DFT results

MgNb2O4 (P-3m1) by r²SCAN+rVV10 -> atomic volume 10.9 Å³ per atom
Pt₅Si₃ (Pbam, orthorhombic) by r²SCAN -> atomic volume 15.1 Å³ per atom
ScAlGe (Cmcm, orthorhombic) by r²SCAN -> atomic volume 17.9 Å³ per atom
ilmenite iron(II) titanate (R3̄, rhombohedral) by r²SCAN -> atomic volume 10.3 Å³ per atom; vs measured: volume = 10.53 Å³/atom (diffraction)
Th2NbN3 (Immm) by r²SCAN -> atomic volume 15.6 Å³ per atom
ordered ZrTe₀.₂₅S₂.₇₅ (Pm, monoclinic) by r²SCAN+rVV10 -> atomic volume 21.6 Å³ per atom
MgPtH (P6̄m2, hexagonal) by r²SCAN+rVV10 -> atomic volume 12.3 Å³ per atom
CaScAlSi₂ (Pnma, orthorhombic) by r²SCAN -> atomic volume 19.2 Å³ per atom
KTlTi₂V₂O₁₀ (Pna2₁, orthorhombic) by r²SCAN+U -> atomic volume 15.1 Å³ per atom
RbZn₂Sb₂ (C2/m, monoclinic), ISPIN = 1 by r²SCAN -> atomic volume 29.8 Å³ per atom
nitrosonium hexafluorophosphate ((NO)(PF₆)) (P2₁3, cubic) by r²SCAN+rVV10 -> atomic volume 12.1 Å³ per atom
PdIn (Pm3̄m, cubic) by r²SCAN -> atomic volume 17.4 Å³ per atom
BiTa7O19 (P-6c2) by r²SCAN -> atomic volume 12.5 Å³ per atom; vs measured: volume = 12.43 Å³/atom (diffraction)
Hg3WO4 (C2/c) by r²SCAN+U -> atomic volume 18.0 Å³ per atom
Pb₄CuSe₄Br (P3m1, trigonal) by HSE06 -> atomic volume 28.4 Å³ per atom
Cu2CdGeO4 (P2/m) by HSE06+D3 -> atomic volume 12.0 Å³ per atom
LuHfN₂ (R3̄m, rhombohedral) by r²SCAN -> atomic volume 12.3 Å³ per atom
trifluorosulfonium tetrafluoroborate ((SF₃)(BF₄)) (I23, cubic) by r²SCAN+rVV10 -> atomic volume 24.8 Å³ per atom; vs measured: (SF3)(BF4) (Pnma): volume = 13.77 Å³/atom (diffraction)
Cd₃Ni₂InO₆ (C2/m, monoclinic) by r²SCAN -> atomic volume 11.8 Å³ per atom
Na2MgSn (P63/mmc) by r²SCAN+rVV10 -> atomic volume 27.2 Å³ per atom; vs measured: volume = 27.85 Å³/atom (293 K, diffraction)
Sn7Te3S10Cl8 (P1) by r²SCAN+rVV10 -> atomic volume 28.6 Å³ per atom
LaY₂Mg (R3̄m, rhombohedral) by r²SCAN -> atomic volume 31.9 Å³ per atom
CaLaAgS₃ (Pnma, orthorhombic) by r²SCAN -> atomic volume 22.9 Å³ per atom
Cs₂Se₆O₁₂(SeO₄) (P3, trigonal) by r²SCAN -> atomic volume 22.4 Å³ per atom